Computed values

At the PBEsol level, MgZn3O4 (space group Cm) shows a mean atomic volume of 11.8 A^3/atom. At the PBEsol level, NbVO4 (space group #109) shows a mean atomic volume of 10.8 A^3/atom. At the PBEsol level, nickel-site platinum (site 1 of 2) in Ni3Fe (space group #139) (1 out of 24) shows a substitution energy E_sub of -0.19 eV. At the r²SCAN level, the (110) surface of GeSe2 (space group Pa-3) (9.6 Å film) shows an E_vac − E_VBM of 4.68 eV. At the PBE level, phosphorus-site selenium (site 5 of 6) in a sheet of GeSiP2 (with 8.33% selenium) shows a vertical distance between the top and bottom atoms of 4.848 Å, a mean dopant–neighbour distance over the 3 closest atoms of 2.478 Å and a relative change in area per atom of 1.417 %. According to PBEsol, silicon-site aluminum (site 5 of 5) in Ti8Si7Ge (space group #10) (1 out of 14) has a substitution energy E_sub of 0.28 eV. At the PBEsol level, the neutral titanium vacancy (site 1 of 2) in Ti3W3C5 (space group #8) (33-site supercell) shows a density of electronic states g(E) within roughly 0.4 eV on either side of the Fermi level of 0.327 states/eV per atom. According to PBEsol, neutral tellurium on the platinum site in PtSeTe (space group #156) (27-site supercell) has a density of electronic states g(E) within roughly 0.4 eV on either side of the Fermi level of 0.391 states/eV per atom. At the PBE level, the (0001) surface of GdCl3 (space group P63/m) (6.1 Å film) shows an EA of 5.83 eV. According to PBEsol, tungsten-site iron in Ta2WMo2C5 (space group #156) (1 out of 4) has a lattice parameter a of 2.934 Å, a unit-cell parameter c of 14.14 Å, a mean dopant–neighbour distance over the 6 closest atoms of 2.155 Å and a volume change per atom of -1.044 %. According to PBEsol, a film with its surfaces parallel to the (111) planes of silver (approximately 12 Å thick, with Au on the outermost Ag sites) has a density of electronic states g(E) within roughly 0.2 eV on either side of the Fermi level of 0.294 states/eV per atom. At the PBE level, VW2Si4Ge2 (space group #8) shows a formation energy of -0.17 eV per atom. At the SevenNet-l3i5 (machine-learned potential) level, potassium niobate (space group #99) shows a mean atomic volume of 13.7 A^3/atom. Measurements on it find a volume of 12.98 Å³/atom (diffraction). According to LDA, CdZnAlGa3O8 (space group #160) has a formation energy of -2.29 eV per atom. According to PBE, the neutral chlorine vacancy in Ag2ClBr (space group #166) (-1.5% biaxial strain in the (0001) plane (cubic {111}), 28-atom supercell) has a mean radial shift ⟨Δr⟩ of the defect's first neighbours (negative if inward) of 0.309 Å and a largest host-atom relaxation distance of 0.373 Å. At the PBE level, Na2IrO3 (space group C2/m) shows a density of electronic states g(E) within roughly 0.4 eV on either side of the Fermi level of 0.471 states/eV per atom, a spin polarization around the Fermi energy of -42.51 % and a largest single-site spin moment (m_max) of 0.608 μB. Experiment gives it an ordered moment of 0.22 μB (single crystal, for Ir, single-crystal neutron diffraction).